crystal & space group & measured & method & volume per atom [Å³ per atom] \\
\hline
Mg2Zn3Ge4As9 & C2 & - & DFT (r2SCAN) & 23.4 \\
Li5SrSi2 & R-3m & - & DFT (r2SCAN) & 18.2 \\
trigonal RbPd2Se3 (rubidium palladium selenide) & P-3m1, no. 164 & - & optB86b-vdW & 26.6 \\
tetragonal Ba4Sb2O & I4mm, no. 107 & Ba4Sb2O (I4/mmm): volume 33.55 Å³/atom (diffraction) & r2SCAN+rVV10 & 36.0 \\
YCuCl4 & I41/a & - & r2SCAN+D4 & 21.8 \\
cubic intermetallic LiPt8Ga16 & Fm-3m, no. 225 & - & DFT (r2SCAN) & 16.9 \\
rhombohedral Y2NS & R-3m, no. 166 & - & DFT (r2SCAN) & 17.7 \\
BaMg3Ge2 & P4/nmm & - & DFT (r2SCAN) & 25.1 \\
HoBiCd2O6 & R3 & - & DFT (r2SCAN) & 13.8 \\
tetragonal Ca2BiH2 (calcium bismuth hydride) & I4/mmm, no. 139 & - & DFT (r2SCAN) & 19.6 \\
orthorhombic LuBiMoO6 (lutetium bismuth molybdenum oxide) & Pca2_1, no. 29 & - & DFT (r2SCAN) & 13.4 \\
orthorhombic InBaAsS & Cmc2_1, no. 36 & - & DFT (r2SCAN) & 30.0 \\
NbOF3 & Cmcm & - & r2SCAN+rVV10 & 12.8 \\
cubic K2LiScH6 (potassium lithium scandium hydride) & Fm-3m, no. 225 & - & r2SCAN+rVV10 & 13.7 \\
tetragonal CsTlF2 (cesium thallium fluoride) & P4mm, no. 99 & - & r2SCAN+rVV10 & 23.4 \\
orthorhombic intermetallic LaIn2 & Imma, no. 74 & - & DFT (PBEsol) & 27.3 \\
rhombohedral BaGaH5 (barium gallium hydride) & R32, no. 155 & - & DFT (r2SCAN) & 12.6 \\
tetragonal Ca5InGe2 (calcium indium germanide) & I4/mcm, no. 140 & - & DFT (r2SCAN) & 29.3 \\
KTa3S6 & R32 & - & r2SCAN+rVV10 & 23.5 \\
orthorhombic Li2MgCl4 (lithium magnesium chloride) & Imma, no. 74 & - & DFT (r2SCAN) & 20.2 \\
cubic intermetallic Li11Sn4 & Pm-3m, no. 221 & - & DFT (PBEsol) & 18.3 \\
orthorhombic CsCuS2 (cesium copper sulfide) & Cmcm, no. 63 & - & r2SCAN+rVV10 & 31.1 \\
monoclinic Zn2OF2 & C2/c, no. 15 & - & rev-vdW-DF2 & 11.9 \\
half-Heusler MgNiBi & F-43m & - & DFT (r2SCAN) & 19.9 \\
trigonal intermetallic NbPt2Sn2 & P3m1, no. 156 & - & DFT (r2SCAN) & 20.7 \\
trigonal strontium digermanide & - & volume 25.11 Å³/atom (diffraction) & DFT (r2SCAN) & 25.4 \\
trigonal Rh2NaO4H & P-3m1, no. 164 & - & DFT (r2SCAN) & 9.9 \\
tetragonal intermetallic InPb & I4_1/amd, no. 141 & - & DFT (r2SCAN) & 29.0 \\
rhombohedral Cs2KAl3F12 (cesium potassium aluminum fluoride) & R-3m, no. 166 & - & DFT (r2SCAN) & 15.0 \\
Mg2Rh3Al2 & P4/mmm & - & DFT (r2SCAN) & 14.8 \\
monoclinic AuNH3Br & P2_1/m, no. 11 & - & r2SCAN+D4 & 14.4 \\
orthorhombic IrPSe & Pmn2_1, no. 31 & - & r2SCAN+rVV10 & 16.9 \\